Simulation summary

Calculations on Pt3Ag2Cu2 in P-1 with HSEsol yield a calculated band gap of 0.00 eV.

With DFT-PBEsol, we obtain for a neutral Sb-on-Y antisite (next to 3 As and 3 Te) in Y8SbAs3Te4 in R-3m (32-atom cell, from the pure elements) an E_f of 3.58 eV.

Calculations on a (11-20) slab of AgBr3 in R-3m (8.4 Å slab) with PET-OMat-S+D3(BJ) (machine-learned potential) yield a surface energy γ of 0.17 J m⁻².

With HSE03, we obtain for the (100) surface of Th2Pd2In in P4/mbm (15.6 Å film) (remark: doubtful: it includes the strain energy of another functional's geometry) a surface energy γ of 1.54 J m⁻².

With SevenNet-0 (machine-learned potential), we obtain for wolframite InNbO4 a volume per atom of 12.6 Å³/atom. Experimentally, it has a volume of 11.96 Å³/atom (diffraction).

Calculations on a (110) slab of L21 TiRu2Ge (8.5 Å slab) with DFT-PBEsol yield a density of states within about 0.2 eV of the Fermi energy of 0.562 states/eV per atom.

With DFT-PBEsol, we obtain for a neutral S vacancy (site 4 of 4) in a sheet of W2MoS4Te2 (27-atom cell, from the pure elements) an E_f of 3.42 eV.

With r2SCAN+D3(BJ), we obtain for a (010) slab of ordered In0.6Al0.4As0.8Sb0.2 in Imm2 (4.3 Å slab) a surface energy γ of 0.64 J m⁻².

Calculations on a (100) slab of LaIr2GeP in P4/nmm (4.1 Å slab) with HISS+SOC yield an E_vac − EF of 3.96 eV.

Calculations on a (100) slab of ordered In0.6Ga0.4Te0.6Se0.4 in I4/mmm (4.2 Å slab) with DFT (r2SCAN) yield a surface energy γ of 0.14 J m⁻².

Calculations on a (100) slab of ordered Mg0.25Cd0.25Zn0.5O in I-4m2 (11.1 Å slab) with DFT (r2SCAN) yield an ionization potential (IP) of 4.57 eV.

Calculations on F substituting for O (next to 3 Cd and 1 Cu) in CuCdZn2O4 in P3m1 (25% F) with DFT-PBEsol yield a density of states within about 0.4 eV of the Fermi energy of 0.237 states/eV per atom, a net spin magnetic moment per cell of 0.000 μB and a largest local magnetic moment (spin contribution) of 0.000 μB.

Calculations on a (010) slab of GdSeO3Cl in Pnma (7.0 Å slab) with HISS yield an electron affinity (EA) of 2.15 eV.

With PET-OMAD-S (machine-learned potential), we obtain for a (110) slab of CaMg2Y3 in P4/mmm (5.3 Å slab) a surface energy γ of 0.78 J m⁻².

With hybrid DFT (HSE06), we obtain for a (100) slab of ordered In0.2Al0.8N in I-4 (10.6 Å slab) a calculated direct gap Eg,dir of 2.059 eV. As measured, In0.2Al0.8N (alloy, P63mc) has a band gap of 4.24 eV (film, along c, 300 K, spectroscopic ellipsometry).

With vdW-DF3-opt2, we obtain for a neutral yttrium-on-scandium antisite defect in YScAlInN4 in P2/m (32-atom host supercell, chemical potentials taken from the elemental phases) an E_f of 0.84 eV.

Calculations on Mn3Cu4Ge2 in P-62m with BEEF-vdW yield a density of states within about 0.4 eV of the Fermi energy of 0.556 states/eV per atom, a spin polarisation of the electronic states near the Fermi level of -28.27 % and a largest local magnetic moment (spin contribution) of 3.044 μB.

With SevenNet-0 (machine-learned potential), we obtain for a (010) slab of NaC in Immm (16.2 Å slab) a surface energy γ of 0.50 J m⁻².

With hybrid DFT (HSE06), we obtain for a (0001) slab of Fe4Co3 in R-3m (5.7 Å slab) (remark: doubtful) a spin polarisation of the electronic states near the Fermi level of -17.31 %.

Calculations on a neutral interstitial hydrogen atom in RuRh2 in P-3m1 (27-atom host supercell, Ru-rich regime) with MS2 (remark: doubtful: it includes the strain energy of another functional's geometry) yield an E_f of 0.23 eV.

Calculations on Fe2PdNi2 in P4/mbm with EAM (force field) yield a lowest optical-branch frequency at the BZ center (negative for an imaginary mode) of 10.71 cm^-1.

Calculations on cadmium replacing tin (site 5 of 5) in Y2Rh3Sn5 in P21 (1 of 20 replaced) with DFT-PBEsol yield a substitutional energy of 1.15 eV.

Calculations on phosphorus replacing selenium (site 2 of 3) in ordered In2S1.5Se1.5 in Cm (1 of 9 replaced) with r2SCAN+D3(BJ) yield a calculated largest gap near EF of 0.615 eV and a calculated energy gap between occupied and unoccupied states of 0.256 eV.

Calculations on molybdenum replacing tantalum in MgTiTa in P4/nmm (1 of 8 replaced) with r2SCAN+SOC yield a density of states within about 0.4 eV of the Fermi energy of 0.897 states/eV per atom.

Calculations on the (100) surface of ramsdellite TiO2 in Pnma (9.4 Å film) with DFT (r2SCAN) yield a surface energy γ of 0.68 J m⁻². In the lab, TiO2 (rutile, P42/mnm) shows a mean surface energy of 2.2 J/m² (calorimetry).

With DFT-PBEsol, we obtain for lead replacing antimony in PdNiSb in F-43m (1 of 8 replaced) a density of states within about 0.4 eV of the Fermi energy of 0.684 states/eV per atom.

With PET-MAD-S 1.6+D3(BJ) (machine-learned potential), we obtain for TeO3 in C2/m a volume per atom of 13.9 Å³/atom. When TeO3 (R-3c) is measured, the volume is 11.35 Å³/atom (diffraction).

Calculations on magnesium replacing thallium in HgTl2SnI4 in C2/m (x_Mg = 25%) with DFT (LDA) (remark: doubtful: the cells may differ in a second way, such as a distortion that only some of them made, so their differences needn't come from the stated change) yield a calculated largest gap near EF of 1.524 eV and a calculated energy gap between occupied and unoccupied states of 0.032 eV.

With r2SCAN-L, we obtain for tantalum replacing zirconium in ZrRu3C in Pm-3m (1 of 8 replaced) a density of states within about 0.4 eV of the Fermi energy of 0.348 states/eV per atom.

Calculations on RuRh2Pd in P4/mmm with MACE-MPA-0 (machine-learned potential) yield a modulus of rigidity (Hill average) of 128.7 GPa, a Young's modulus E in the Hill approximation of 329.1 GPa, a C11 of 469.1 GPa, a C12 of 102.1 GPa, a C13 of 184.3 GPa and a C33 of 351.9 GPa.

Calculations on a (10-10) slab of ScOsGe in P-62m (6.0 Å slab) with r2SCAN+SOC yield an E_vac − EF of 4.00 eV.

With vdW-DF-cx, we obtain for Nb substituting for Si in orthorhombic Ba2SiO4 in Pnma (1 in 4) a net spin magnetic moment per cell of 0.999 μB and a largest local magnetic moment (spin contribution) of 0.466 μB.